Crystal & Symmetry & Theory & Remark & Result & observed \\
\hline
ZnN$_{4}$H$_{8}$Cl$_{2}$ & C2/m, No. 12 & HSE06 & - & calculated band gap 6.38 eV & - \\
W$_{3}$MoTe$_{6}$Se$_{2}$ & P$\bar{6}$m2, No. 187 & r²SCAN & - & r2SCAN gap without the coupling 0.38 eV & - \\
Y5Os4Si14 & P21/c & r²SCAN & - & resistivity times mean free path along worst axis 74.0 ×10⁻¹⁶ Ω m² & - \\
Am-Cr-Ga compound Am$_{2}$CrGa$_{6}$ & Fm$\bar{3}$m, No. 225 & r²SCAN & - & plasma frequency 2.54 eV; rms Fermi velocity 3.48 ×10⁵ m/s; resistivity times mean free path 29.5 ×10⁻¹⁶ Ω m²; spin polarisation of current -33 % & - \\
Ti3MoGa4 & Pmn21 & r²SCAN & - & mean Bader basin volume (Ti) 11.4 Å³; mean Bader basin volume (Mo) 18.7 Å³; mean Bader basin volume (Ga) 17.5 Å³ & - \\
Ca$_{2}$Pt$_{4}$Si$_{3}$Sb & P$\bar{4}$m2, No. 115 & r²SCAN & - & field gradient Vzz (Ca) 1.23 ×10²¹ V/m²; field gradient's asymmetry (Ca) 0.31; quadrupole coupling size (Ca) 1.22 MHz; highest NQR line (Ca) 0.258 MHz; field gradient Vzz (Sb) -17.7 ×10²¹ V/m²; field gradient's asymmetry (Sb) 0.00 & - \\
Ca-La-Au compound CaLaAu$_{2}$ & Fm$\bar{3}$m, No. 225 & r²SCAN & - & nearest neighbours (Ca–Au) 3.20 Å; nearest neighbours (La–Au) 3.20 Å & - \\
La-Fe-In compound La$_{4}$Fe$_{3}$In$_{16}$ & P4/mmm, No. 123 & r²SCAN & - & formation energy -0.37 eV/atom & - \\
Cs$_{2}$CdH$_{2}$Br$_{6}$ & C2/m, No. 12 & r2SCAN+rVV10 & - & electrons per atom (filled shells, Cs 5p) 6.0; band centre from the valence band top (filled shells, Cs 5p) -6.97 eV; electrons per atom (filled shells, Cd 4d) 10; band centre from the valence band top (filled shells, Cd 4d) -7.29 eV; electrons per atom (filled shells, H 1s) 0.5; band centre from the valence band top (filled shells, H 1s) -5.84 eV & - \\
NdCo₁₂B₆ & R3̄m & r²SCAN & 4f moments left out & log moment slope with log volume 1.61; hydrostatic bulk modulus 216 GPa & - \\
Sc-Mg-Cu compound ScMgCu & P$\bar{6}$2m, No. 189 & r²SCAN & - & mean Bader charge (Sc) 1.43 e; mean Bader charge (Mg) 1.36 e; mean Bader charge (Cu) -2.79 e & - \\
Ba-Ag-Zn-Sn compound Ba$_{2}$AgZnSn$_{2}$ & P$\bar{6}$m2, No. 187 & r²SCAN & - & unscreened plasma energy of free electrons 2.92 eV; least unscreened plasma energy over polarisations 0.37 eV; lowest plasmon 9.94 eV; plasmonic quality −ε1/ε2 at 633 nm 0.17; sunlight absorbed by an opaque piece 53 %; daylight through a 10 nm film 44 % & - \\
pyrochlore Sm$_{2}$Ti$_{2}$O$_{7}$ & - & r2SCAN shifted to the HSE06 gap & - & onset of direct absorption at 10 per μm 4.73 eV; direct absorption at 589 nm 0.00 per μm; efficiency of an ideal solar cell 0.5 μm thick by direct absorption 0.0 % & - \\
CuSbS2 & C2/c & r²SCAN & - & energy above hull 37 meV/atom; cohesive energy 3.38 eV/atom; density 4.81 g/cm³; formation energy with spin-orbit coupling -0.284 eV/atom & CuSbS2 (Pnma): formation enthalpy -127 kJ/mol (at 298 K, by electromotive force measurements); CuSbS2 (chalcostibite, Pnma): density 4.95 g/cm³ (natural mineral) \\
Zr2NiPtSn2 & Pm & HSE06 & - & calculated least direct gap 0.80 eV; calculated band gap with spin-orbit coupling 0.53 eV; calculated least direct gap with spin-orbit coupling 0.71 eV & - \\
lead plutonium telluride (Pb$_{4}$PuTe$_{5}$) & I4/mmm, No. 139 & r2SCAN+rVV10 & - & calculated band gap with spin-orbit coupling 0.00 eV & - \\